Simulation summary

crystal, space group, case, functional, remark, result, observed
Fe3Pt2Co3, P-4m2, -, PET-OMat-S (machine-learned potential), -, Voigt–Reuss–Hill shear modulus 76.93 GPa; Hill Young's modulus E_H 198.8 GPa; elastic stiffness c11 222.6 GPa; elastic stiffness c12 139.7 GPa; elastic stiffness c13 124.5 GPa; elastic stiffness c33 216.0 GPa, -
Li5BiO, F-43m, -, DFT-PBEsol, -, formation energy per atom -0.91 eV per atom, -
ordered CdS0.5Te0.5, P3m1, -, Stillinger-Weber (force field), -, Voigt–Reuss–Hill shear modulus 26.17 GPa; Hill Young's modulus E_H 66.59 GPa; elastic stiffness c11 81.09 GPa; elastic stiffness c12 31.33 GPa; elastic stiffness c13 29.95 GPa; elastic stiffness c33 94.60 GPa, -
BaSe, Fm-3m, on the lattice of BaS, DFT (r2SCAN), -, theoretical energy gap 2.13 eV, "unstrained BaSe (NaCl type, Fm-3m): band gap 3.42 eV (single crystal, 2 K, indirect, X conduction band to Gamma valence band)"
CaCd2ZnO4, Amm2, -, MACE-MPA-0 (machine-learned potential), -, lowest ω_opt(Γ) (< 0 if imaginary) 52.69 1/cm, -
ilmenite zinc metastannate, -, +0.5% biaxial strain in the (0001) plane, rigid-ion Morse (force field), -, lowest ω_opt(Γ) (< 0 if imaginary) 125.2 1/cm, -
Ta4Co7Cu, C2/m, +1% biaxial strain in the (100) plane, SCAN, -, volume 12.4 Å³/atom, -
CaNiC2O6, R-3, -, PBE+U, -, net magnetization 0.20 μB per atom, -
TiSSe, -, 2D form, DFT-PBEsol, -, EA 5.81 eV, -
nickel monoaluminide, R-3m, -, DFT (r2SCAN), -, DOS within ~0.2 eV of E_F 0.383 states/eV per atom; mean Fermi speed 6.532 10⁵ m/s, -
CaMnSi, P4/nmm, +0.75% uniaxial strain along [001], DFT (r2SCAN), -, DOS within ~0.2 eV of E_F 0.644 states/eV per atom; spin polarization near the Fermi level -43.99 %; largest single-site spin moment (m_max) 2.613 μB, "unstrained CaMnSi (P4/nmm): ordered moment 3.3 μB (for Mn, roughly, by neutron diffraction)"
Ba2SrMn6O15, C2/m, -, PBE+U, -, volume 12.2 Å³/atom, -
MoNbTi2O8, C2/m, at 8 GPa, r²SCAN+rVV10, doubtful, volume 10.7 Å³/atom, -
LiSbSe2, -, "2D form, +1% biaxial strain in its plane", DFT-PBEsol, -, mean distance to the closest neighbouring atom 2.644 Å; separation of the outermost nuclei along the surface normal 8.628 Å; shortest center-to-vertex distance in the Se coordination polyhedron 2.505 Å; distance from selenium to the furthest atom in its first coordination sphere 2.935 Å, -
iron(III) tantalate, P2_1/c, +1.2% uniaxial strain along [100], PET-OMat-S (machine-learned potential), -, volume 11.6 Å³/atom, -
Ni2CuSn, F-43m, -, r²SCAN+rVV10, -, DOS within ~0.2 eV of E_F 0.523 states/eV per atom; mean Fermi speed 6.519 10⁵ m/s, -
GaY2N3, P3m1, -, LAK, -, m_h* (harmonic average over directions) 2.362 mₑ, -
PbLa2TiO6, R-3, -, DFT-PBE, -, length of lattice vector a 6.129 Å; unit-cell edge length c 14.19 Å; D_calc 6.786 g/cm³; mean distance to the closest neighbouring atom 2.125 Å; shortest center-to-vertex distance in the La coordination polyhedron 2.372 Å; distance from lanthanum to the furthest atom in its first coordination sphere 2.581 Å, -
Fe3IrPt3Ni5, Pmmm, -, DFT (r2SCAN), -, net magnetization 1.28 μB per atom, -
Zr4CdAlC2, P-6m2, +0.75% biaxial strain in the (0001) plane, DFT-PBE, -, volume 18.1 Å³/atom, -
cubic double perovskite cesium silver indium bromide, -, -, DFT-PBEsol, -, D_calc 4.944 g/cm³; mean distance to the closest neighbouring atom 2.935 Å; length of lattice vector a 10.91 Å; average In-site bond length (6 nearest neighbors) 2.696 Å, "a = 11 Å (cubic double perovskite, powder, XRD)"
CaPb3, Pm-3m, on the lattice of LaPb3, DFT-PBE, -, theoretical energy gap 0.00 eV, "unstrained CaPb3 (L1_2, Pm-3m): band gap 0 eV (a metal, no gap)"
ZrVF6, I4/mmm, -, BLYP, -, net magnetization 0.00 μB per atom, -
manganese(II) bromide, C2/m, +0.8% biaxial strain in the (001) plane, r²SCAN+rVV10, -, length of lattice vector a 6.693 Å; unit cell dimension b 3.863 Å; unit-cell edge length c 6.615 Å; D_calc 4.432 g/cm³; mean distance to the closest neighbouring atom 2.686 Å; shortest center-to-vertex distance in the Br coordination polyhedron 2.686 Å, "unstrained MnBr2 (CdI2 type, P-3m1): density 4.385 g/cm³ (298 K, pycnometry in toluene)"
ordered In0.5Ga0.5Se, -, 2D form, PET-OMat-S (machine-learned potential), -, mean 2D Young's modulus 49.73 N/m, -
MnFe3, R-3m, -, MEAM (force field), without LO-TO splitting, ω_max(Γ) 277 1/cm, -
W3MoS2Se6, Pm, +3% uniaxial strain along [010], PBE+D3(BJ), -, length of lattice vector a 5.587 Å; unit cell dimension b 3.346 Å; unit-cell edge length c 12.60 Å; D_calc 8.359 g/cm³; mean distance to the closest neighbouring atom 2.466 Å; shortest center-to-vertex distance in the W coordination polyhedron 2.389 Å, -
Hf3ZrCN3, Pm, -, DFT-PBEsol, -, volume 11.7 Å³/atom, -
SbAsN2, -, "2D form, +0.75% biaxial strain in its plane", LAK, -, ionization energy 5.09 eV, -
CaMgCuS3, P-62m, -, DFT (r2SCAN), doubtful: it includes the strain energy of another functional's geometry, formation energy per atom -1.23 eV per atom, -
B27 titanium monosilicide, -, +2% uniaxial strain along [001], DFT (r2SCAN), -, volume 14.9 Å³/atom, -
ordered Cd0.5Zn0.5Se, R3m, -, PBE+D4, -, volume 25.8 Å³/atom, -